DFT results

* TiWAl4 (space group Amm2), (010) surface, 5.8 Å film: r2SCAN+SOC work function φ 4.33 eV
* B2 CoFe (space group Pm-3m), (110) surface, 5.9 Å film: PBEsol specific surface energy 2.69 J/m^2
* BiSbSe2Te (space group R3m), Ti substituting for Bi, 1 in 7: PBE+D3(BJ) total magnetic moment per cell 0.901 μB, largest atomic spin magnetic moment 0.605 μB
* CdZn3SO3 (space group Pm), Sb substituting for Cd, under +1.5% of biaxial strain in the (001) plane (on the ordered crystal's own axes), 1 in 4: r2SCAN+D4 calculated largest spacing between adjacent energy levels near the Fermi level 1.285 eV, calculated E_LUMO − E_HOMO 0.000 eV
* GeSb₂Se₄ (space group No. 160), isolated sheet, thickness 1 layer: optB86b-vdW E_form -0.21 eV per atom
* Al₂Ta₃Ti₃C₄ (space group No. 164), Zr dopant on a Ta site (6-fold site), 1-in-12 replacement: PET-OMat-S (machine-learned potential) ΔE_sub -0.03 eV
* BaTe, film, in (110) orientation,, around 10 Å in thickness: PBEsol VBM depth below vacuum 4.05 eV
* tetragonal HfO₂(100) slab, slab thickness = 3.6 Å: HSE03 VBM depth below vacuum 6.90 eV
* L12 Al₃Sc(111) slab (space group No. 221), slab thickness = 9.4 Å: LDA (remark: doubtful: it includes the strain energy of another functional's geometry) specific surface energy 1.47 J/m^2
* cubic ZrCs₂I₆: SCAN calculated minimum direct band gap 2.060 eV
* MoNbS₄ (space group No. 12), isolated sheet, 2-layer: PBE+D3(BJ) energy of cleavage 0.59 J/m^2
* ScAgS₂(112̄0) slab (space group No. 160), slab thickness = 3.8 Å: MACE-MPA-0 (machine-learned potential) specific surface energy 0.33 J/m^2
* AlGa₂As₃ (space group No. 3): HSE06@PBE calculated largest spacing between adjacent energy levels near the Fermi level 1.293 eV, calculated E_LUMO − E_HOMO 1.293 eV
* Pt₄Ru(001) slab (space group No. 71), slab thickness = 6.9 Å: PBEsol average nearest-neighbor distance 2.640 Å, distance between the top and bottom atomic planes of the slab 5.218 Å, separation of the closest pair of atoms 2.609 Å
* AlB₂N₃(112̄0) slab (space group No. 156), slab thickness = 8.2 Å: revPBE+D3(BJ) electron affinity 2.87 eV
* CdP₂ (space group No. 98): PET-OMAD-S (machine-learned potential) volume 21.8 Å3/atom [measured: CdP2 (Pna21): volume = 23.07 Å³/atom (diffraction)]